Simulation summary

## CuFeF6 in P42/n
r2SCAN+U results
E_form: -2.16 eV atom⁻¹

## Se in P-3m1, trigonal
r2SCAN+D3 results
E_form: 0.20 eV atom⁻¹
experiment: Se (amorphous, vitreous): formation enthalpy 5 kJ/mol (298 K)

## NH4P in P2_1/c, monoclinic
r2SCAN+D4 results
E_form: -0.16 eV atom⁻¹

## Mn2Fe2Zn in P4/nmm
r2SCAN results
E_form: -0.01 eV atom⁻¹

## BiMg2O2(PO4) in Cmcm, orthorhombic
HSEsol results
E_form: -2.44 eV atom⁻¹

## Li-Y-Sn compound LiYSn in P6_3/mmc, hexagonal
r2SCAN results
E_form: -0.70 eV atom⁻¹

## rock-salt DyS
PBE results
E_form: -2.00 eV atom⁻¹

## lithium magnesium oxide Li6Mg4O7 in R-3m, rhombohedral
r2SCAN results
E_form: -2.42 eV atom⁻¹

## Mg-Ag-Sn compound MgAg2Sn2 in P-3m1, trigonal
r2SCAN results
E_form: 0.03 eV atom⁻¹

## niobium palladium boride Nb5Pd2B12 in Immm, orthorhombic
r2SCAN results
E_form: -0.60 eV atom⁻¹

## BiAlTeO6 in P312, trigonal
r2SCAN results
E_form: -1.83 eV atom⁻¹

## GaAl(BO3)2 in R-3, rhombohedral
HSE06 results
E_form: -2.53 eV atom⁻¹

## Sr2NiTaO6 in R-3
r2SCAN results
E_form: -2.75 eV atom⁻¹

## thallium mercury bromide Tl2HgBr4 in P2_1, monoclinic
r2SCAN+rVV10 results
E_form: -0.76 eV atom⁻¹

## Sc2Ni6B in Fm-3m
r2SCAN results
E_form: -0.49 eV atom⁻¹

## Sr-Zn-Sn compound SrZnSn in P6_3/mmc, hexagonal
r2SCAN+rVV10 results
E_form: -0.63 eV atom⁻¹

## Ti2Nb3Ge3 in Cmcm
r2SCAN results
E_form: -0.61 eV atom⁻¹

## Sc-Os-Al compound Sc2Os3Al in P6_3/mmc, hexagonal
r2SCAN results
E_form: -0.49 eV atom⁻¹

## PbAl2O4 in Cm
PBE results
E_form: -2.43 eV atom⁻¹

## CsSCN in Pnma
r2SCAN+rVV10 results
E_form: -0.58 eV atom⁻¹
experiment: formation enthalpy -50 kcal/mol (298 K, thiocyanate)

## molybdenum boride MoB in P-6m2, hexagonal
PBE results
E_form: 0.06 eV atom⁻¹
experiment: MoB (I41/amd): formation enthalpy -103.9 kJ/mol (powder, 298 K)

## titanium molybdenum tin boride Ti3MoSn2B4 in P-6m2, hexagonal
PBE results
E_form: -0.65 eV atom⁻¹

## potassium barium niobium oxide KBaNb2O6 in P4/mmm, tetragonal
r2SCAN results
E_form: -2.98 eV atom⁻¹

## Al3O4F in Cc, monoclinic
r2SCAN results
E_form: -3.33 eV atom⁻¹